Calculated properties

Compound, Space group, System, experiment, Functional, Remark, Result
Ba4 O6 Pt1, "R-3c, rhombohedral", -, -, PBE, doubtful: it includes the strain energy of another functional's geometry, enthalpy of formation -2.08 eV atom⁻¹
face-centered cubic tin, -, -, "Sn (I41/amd): volume = 27.06 Å³/atom (298 K, diffraction)", MACE-MPA-0 (machine-learned potential), -, mean atomic volume 27.5 Å3/atom
Sn1 Te4 W1, "P3m1, trigonal", -, -, rev-vdW-DF2, -, mean atomic volume 28.5 Å3/atom
Cs2AuGaI6, P4/mmm, -, -, PBE, -, enthalpy of formation -0.89 eV atom⁻¹
Ba3 P1, "P63/mcm, hexagonal", at p = 4 GPa, -, LDA, -, lowest optical-branch frequency at the BZ center (negative for an imaginary mode) -57.29 cm⁻¹
B5 In3 N8, "Imm2, orthorhombic", -, -, PBE+D3(BJ), -, theoretical density 5.009 g/cm^3; average nearest-neighbour interatomic distance 1.636 Å; a-axis lattice constant 2.782 Å; b 24.80 Å; c 4.906 Å; mean In-site bond distance (CN = 3) 2.048 Å
Al1 Ga2 P3, "Imm2, orthorhombic", -, -, GFN1-xTB (tight binding), -, lowest optical-branch frequency at the BZ center (negative for an imaginary mode) 89.79 cm⁻¹
ThB6, Pm-3m, -0.8% biaxial strain in the (001) plane, unstrained ThB6 (Pm-3m): volume = 9.80 Å³/atom (diffraction), r²SCAN, -, mean atomic volume 9.8 Å3/atom
N2 Sc1 Y1, "C2/m, monoclinic", uniaxial strain ε = +1.6% along [100], -, PW91, -, mean atomic volume 13.3 Å3/atom
TiWVC2, R3m, +3.6% biaxial strain in the (0001) plane, -, LDA, -, calculated energy band gap 0.00 eV
In3Al5N8, P3m1, -, -, LDA, -, calculated minimum direct energy gap 0.592 eV
Bi1 Cu1, "P63/mmc, hexagonal", -, -, PBE, -, D(E) averaged from about 0.2 eV below to about 0.2 eV above EF 0.418 states/eV per atom; Fermi-surface average of vF 8.597 10⁵ m/s
TaRuIrCo, Pmmm, -, -, LDA, -, mean atomic volume 13.3 Å3/atom
alpha-quartz silicon dioxide, "P3121, trigonal", uniaxial strain ε = +2% along [0001], unstrained SiO2 (P3221): volume = 12.54 Å³/atom (diffraction), BKS (force field), -, mean atomic volume 12.9 Å3/atom
CaZn2P2, P-3m1, -, -, PBEsol+D3(BJ), -, calculated minimum direct energy gap 1.109 eV
C2 Mn1 O6 Sr1, "R-3m, rhombohedral", -, -, PBE+U, -, mean atomic volume 12.7 Å3/atom
Al2 Lu1 O6 Sc1, "P21/c, monoclinic", at p = 12 GPa, -, PBEsol, -, mean atomic volume 10.2 Å3/atom
Co2 Fe1 Si6, "P-3m1, trigonal", -, -, SevenNet-l3i5 (machine-learned potential), -, Voigt–Reuss–Hill shear modulus 23.31 GPa; modulus of elasticity (Hill average) 67.07 GPa; C11 224.2 GPa; C12 166.2 GPa; C13 154.8 GPa; C33 242.5 GPa
Cu3 Ni3 Si2, "Pmm2, orthorhombic", -, -, PET-OMat-S (machine-learned potential), -, Voigt–Reuss–Hill shear modulus 53.27 GPa; modulus of elasticity (Hill average) 145.2 GPa; Poisson's ratio (Hill) 0.363; isotropic aggregate VP 5.639 km/s; vt (polycrystal) 2.615 km/s; elastic Debye temperature θD 391.1 K
Ni4MnCu3, I4/mmm, "+1.5% biaxial strain in the (001) plane, other dimensions held", -, PBE, -, calculated energy band gap 0.00 eV
GeSi5, C2/m, -0.5% uniaxial strain along [001], -, PBEsol, -, strain energy per atom 0.314 meV atom⁻¹; uniaxial stress (tension positive) -0.969 GPa
Bi1 Cu2 In1 O4, "P2/m, monoclinic", -, -, PBE, -, enthalpy of formation -1.00 eV atom⁻¹
NaCuGa2O4, P-6m2, -, -, MACE-MPA-0 (machine-learned potential), -, lowest optical-branch frequency at the BZ center (negative for an imaginary mode) -120.6 cm⁻¹
skutterudite LaRu4P12, -, -, -, PBEsol, doubtful, D(E) averaged from about 0.4 eV below to about 0.4 eV above EF 0.174 states/eV per atom